According to DFT-PBEsol, MnFeNi [No. 107] (remark: doubtful) has an energy of formation of 0.01 eV/atom.

According to DFT (LDA), a 2D slab of SnS₂ has an electron affinity of 5.51 eV.

According to PBEsol+D3(BJ), AlGaN₂ [No. 115] (3 + 3 superlattice) has a hole mass (harmonic mean over directions) of 0.628 m_e.

At the PET-OMat-S (machine-learned potential) level, TiGaAl2As4 [P-4m2] shows a volume of 24.0 Å³/atom.

According to vdW-DF2, a 2D slab of TiS₂ (two layers, parallel, S over S) has an electron affinity of 5.92 eV.

At the HSE06@PBE level, ZnSiO₃ [No. 12] shows a calculated band gap of 4.56 eV.

According to DFT-PBEsol, ZrWSn2Se4S4 [P2] (2 + 2 superlattice) (remark: doubtful: it includes the strain energy of another functional's geometry) has an energy of formation of -0.60 eV/atom.

At the PBE+D3(BJ) level, a 2D slab of WSTe (two layers, turned 180°, S over W) (remark: doubtful) shows an electron affinity of 3.01 eV.

At the DFT (LDA) level, a 2D slab of NbSe₂ (two layers, parallel, Se over Se) shows a density of states within about 0.2 eV of the Fermi level of 0.894 states/eV per atom.

According to PET-OMAD-S (machine-learned potential), InGaAl₄P₂As₄ [No. 25] (1 + 1 superlattice) has an elastic Debye temperature of 349.0 K.

At the PET-OMat-S (machine-learned potential) level, cubic Laves phase YIr₂ shows a volume of 18.1 Å³/atom. Measurements on YIr2 (Fd-3m) find a volume of 17.58 Å³/atom (diffraction).

According to DFT (LDA), HfSTe [No. 156] has a calculated band gap of 0.00 eV.

At the DFT (LDA) level, a 2D slab of VS₂ (two layers, turned 180°, S over V) shows a net moment of 0.00 μB/atom.

According to SCAN, TaNbPb₂S₄ [No. 187] (1 + 1 superlattice) has a density of states within about 0.4 eV of the Fermi level of 0.324 states/eV per atom.

At the PBE+D3(BJ) level, a sheet of InTe (two layers, parallel, Te over a hollow) shows an ionization energy of 4.99 eV.

According to DFT-HSE06, a 2D slab of BiSbSeTe₂ (two layers, parallel, Te over Sb) (remark: doubtful) has an electron affinity of 4.23 eV.

According to RPBE, AlBN₂ [No. 156] has a calculated band gap of 4.33 eV.

At the DFT-PBEsol level, ScTlSe2 [R-3m] shows an energy of formation of -1.25 eV/atom.

According to DFT-PBEsol, MnP [No. 62] has a volume of 11.5 Å³/atom. Experimentally, it has a volume of 12.34 Å³/atom (diffraction).

According to HSE06@PBE, MgZnCd₂Te₄ [No. 25] (1 + 1 superlattice) has a calculated band gap of 2.00 eV.

According to LDA (VWN), a sheet of Ta2SiS2 has a density of states within about 0.2 eV of the Fermi level of 0.358 states/eV per atom.

At the DFT-PBE level, YScO₃ [No. 194] shows a calculated band gap of 3.21 eV. Experimentally, YScO3 (phase not stated) has a band gap of 5.8 eV (film, co-sputtered on Ge).

According to DFT (LDA), B2 KCl has a bulk modulus of 29 GPa. In the lab, KCl (Pm-3m) shows a bulk modulus of 28.7 GPa (B2, high-pressure phase, extrapolated to zero pressure, static compression).

According to DFT-PBEsol, TiTa2VC2 [Pm] (remark: doubtful: it includes the strain energy of another functional's geometry) has an energy of formation of -0.60 eV/atom.

At the AM05 level, Sc2In [P63/mmc] (remark: doubtful) shows a density of states within about 0.4 eV of the Fermi level of 1.136 states/eV per atom.

At the HSE03 level, a sheet of WSeTe (remark: doubtful) shows an ionization energy of 4.86 eV.

According to PET-OMAD-S (machine-learned potential), MoWGe₂Si₂ [No. 99] (1 + 1 superlattice) has a bulk modulus of 193 GPa.

According to DFT-PBE, In2IBr [Amm2] (3 + 3 superlattice) has a mean electron mass of 0.24 m_e.

At the DFT (LDA) level, a sheet of ScGaS3 (two layers, parallel, S over S) shows a binding energy of the two layers of 0.125 J/m².

At the RPBE level, CoFe [No. 187] (remark: doubtful) shows a net moment of 1.25 μB/atom. As measured, Fe0.5Co0.5 (Pm-3m) has a saturation moment per atom of 2.42 μB (magnetization).

According to DFT-PBE, FeCoPtNi [No. 47] (remark: doubtful: it includes the strain energy of another functional's geometry) has an energy of formation of -0.14 eV/atom.

At the HSE06@PBE level, Na₂GaAlO₄ [No. 164] shows a calculated band gap of 2.78 eV.